Calculated properties

- Pt3ZnAl5 [I-4m2]: r2SCAN+rVV10 density 8.52 g/cm³, energy above competing phases 62 meV/atom, cohesive energy 5.14 eV/atom, states at Fermi level 0.38 per eV per atom
- La3SbN [Pm-3m]: r2SCAN+rVV10 volume 25.9 Å³/atom
- La3InAl2H18 [P-3], temperature: 300, bands: hse06, carriers: holes, doping: 19: phonons at Γ and the response to a field (r2SCAN) static permittivity, as AMSET was given it 19.3, polar phonon's effective energy 81 meV
- SeO2 [P42/mbc]: r2SCAN+rVV10 volume 14.5 Å³/atom; vs expt.: volume = 14.65 Å³/atom (173 K, diffraction)
- Na4Mg3Te [P321]: r²SCAN formation energy -0.23 eV/atom
- RbGeF3 [Amm2]: r²SCAN volume 18.9 Å³/atom
- GaIBr4Cl4 [C2]: rev-vdW-DF2 net magnetic moment 0.00 μB/atom
- TiMoP [P-62m]: PBEsol, at 300 K with vibrations volume at 300 K with vibrations by PBEsol 14.10 Å³ per atom
- beta-TeO3: HSE calculated band gap 2.93 eV; vs expt.: band gap = 3.1 eV (reanalysis of a published diffuse reflectance spectrum)
- TaRhGe [Pnma]: a learned potential, quasi-harmonic to first order, on a structure that the potential relaxed and DFT didn't mean linear thermal expansion at 300 K by a learned potential 7.1 10⁻⁶/K, mean linear thermal expansion from 300 to 1000 K by a learned potential 7.4 10⁻⁶/K, mean Grüneisen parameter at 300 K by a learned potential 1.92, thermal pressure coefficient at 300 K by a learned potential 4.90 MPa/K, thermal expansion along a at 300 K by a learned potential 4.6 10⁻⁶/K, thermal expansion along b at 300 K by a learned potential 8.0 10⁻⁶/K
- MgPt7 [Fm-3m]: r²SCAN formation energy -0.35 eV/atom; vs expt.: formation enthalpy = -211.2 kJ/mol (powder, 298 K, solution calorimetry in liquid tin)
- KHgScS3 [P21/m]: r²SCAN electronic permittivity 5.38
- BeS2 [Pa-3]: r²SCAN volume 14.2 Å³/atom
- YVB4 [Cmmm]: r²SCAN formation energy -0.76 eV/atom
- K3AlBiAs [Pmc21]: r²SCAN calculated least direct gap 0.23 eV
- β-ThCl4: r2SCAN+rVV10 volume 27.0 Å³/atom; vs expt.: volume = 26.98 Å³/atom (diffraction)
- Tl2HfS3 [P21/m]: r2SCAN+rVV10 mean electron effective mass 0.46 m_e
- LiMg2In [P4/mmm]: r²SCAN net magnetic moment 0.00 μB/atom
- 211 MAX phase Zr2AlC, compare: mixture: GGA-PBEsol volume in PBEsol 16.99 Å³ per atom, formation energy in PBEsol -0.707 eV per atom
- SrSbI [P4/nmm]: r2SCAN+rVV10, from the optical spectrum plasma energy of the free electrons 4.46 eV
- Sr2BiTaO6 [Cmc21]: r²SCAN mean electron effective mass 0.86 m_e
- TaO2I [Cmcm]: rev-vdW-DF2 formation energy -2.25 eV/atom
- BiThTe [P4/nmm]: r²SCAN phonon-limited resistivity at 300 K along the best direction 15.91 μΩ cm, ratio of the highest to the lowest resistivity by direction 16.57, phonon-limited resistivity at 77 K by Ziman's formula in r2SCAN 5.01 μΩ cm, rise of the phonon-limited resistivity with temperature at 300 K in r2SCAN 0.34 % per K, Drude lifetime of the electrons at 300 K in r2SCAN 11.8 fs, plasma energy in r2SCAN 4.24 eV
- Li2Ge2O5 [Pmn21]: r²SCAN formation energy -1.99 eV/atom
- Na2LiRhH6 [P-3m1]: G0W0 with spin-orbit coupling calculated band gap 5.19 eV
- Si3As2PCl3 [P31m]: r2SCAN+rVV10 mean electron effective mass 0.32 m_e
- Na2CaSiO4 [P213], compare: mixture: LDA against the same mixture energy in LDA above the mixture of its competing phases 67 meV per atom
- TiNbS4 [Pmma]: r²SCAN formation energy -1.25 eV/atom
- HoThSbO2 [I4mm], temperature: 300: Boltzmann equation in r2SCAN mean lattice thermal conductivity at 300 K by the Boltzmann equation in r2SCAN 6.16 W/(m K), lattice thermal conductivity in r2SCAN at 300 K in the worst direction 3.52 W/(m K), ratio of the lattice thermal conductivity in r2SCAN at 300 K in the best direction to that in the worst 2.1, mean width of the phonons, as a share of their frequency, in r2SCAN at 300 K 1.5 %, share of the lattice thermal conductivity that is tunnelling between modes at 300 K by the Boltzmann equation in r2SCAN 2 %
- Pb3SnS3I2 [P3m1]: r2SCAN+rVV10 density-of-states mass of the electrons 0.37 mₑ, electron mass in the lightest direction 0.39 mₑ, electron mass in the heaviest direction 0.46 mₑ, electrons' distance to the next band at their edge 1.03 eV, density-of-states mass of the holes 0.24 mₑ, hole mass in the heaviest direction 0.43 mₑ
- AgHg2AsCl2 [I-42d]: r2SCAN+D4 holes' least distance to the next band, among the states near their edge 0.52 eV, hole mass in the lightest direction 1.50 mₑ, hole mass in the heaviest direction 1.53 mₑ, holes' distance to the next band at their edge 0.61 eV
- CdMn2O3 [Imm2]: r2SCAN+U calculated band gap 0.15 eV